Calculated properties

Crystal & Space group & Functional & Average volume per atom [Å^3/atom] & expt. \\
\hline
YSb & P63/mmc & r2SCAN+rVV10 & 29 & YSb (Fm-3m): volume 29.28 Å³/atom (diffraction) \\
SOCl2 & Cm & r2SCAN+D4 & 25 & - \\
CsSiI3 & R3m & r2SCAN+rVV10 & 41 & - \\
YNi2Si3 & I4/mmm & DFT-r2SCAN & 15 & - \\
K3Pt5Au & Imma & DFT-r2SCAN & 20 & - \\
RbTlSn2Se6 & P1 & DFT-r2SCAN & 33 & - \\
Cs3PtF & R-3c & r2SCAN+rVV10 & 34 & - \\
Ba2TiReO6 & Fm-3m & DFT-r2SCAN & 13 & - \\
marokite-type Mn3O4 & - & r2SCAN+U & 10 & Mn3O4 (I41/amd): volume 11.21 Å³/atom (diffraction) \\
CdAs2 & I4122 & r2SCAN+rVV10 & 25 & - \\
RbAgNi4Se4 & P4/mmm & r2SCAN+rVV10 & 19 & - \\
Ag2HgO2 & P43212 & DFT-r2SCAN & 16 & volume 16.05 Å³/atom (diffraction) \\
CrWO3(OH)3 & R3 & DFT-r2SCAN & 10 & - \\
Tl2Te & Immm & DFT-r2SCAN & 40 & Tl2Te (C2/c): volume 32.68 Å³/atom (293 K, diffraction) \\
CoMo(OH)6 & P21 & r2SCAN+U+rVV10 & 8 & - \\
KPdF4 & C2/c & r2SCAN+rVV10 & 14 & - \\
RuBeAl2 & Fm-3m & DFT-r2SCAN & 13 & - \\
Rb2CrI2Cl2 & Cmce & r2SCAN+rVV10 & 33 & - \\
Rb6Pb2EuTe6 & R-3 & DFT-PBE & 50 & - \\
Co7O8 & I-4m2 & r2SCAN+U & 12 & - \\
MnF3 & C2/m & r2SCAN+U & 13 & MnF3 (C2/c): volume 12.55 Å³/atom (diffraction) \\
ZrNb2I6 & P-1 & r2SCAN+D4 & 34 & - \\
NaCdP & F-43m & DFT-r2SCAN & 22 & - \\
VO & Pbcm & r2SCAN+U & 10 & VO (Fm-3m): volume 8.57 Å³/atom (diffraction) \\